Calculated properties

Compound  Symmetry  System  Theory  Atomic volume [Å³/atom]  experiment
wurtzite cadmium selenide  P6₃mc, no. 186  -  LDA  27.3  volume = 28.05 Å³/atom (diffraction)
HfZrW₂C₂  P3m1, no. 156  m/n superlattice, m = 1, n = 1  PBEsol  14.0  -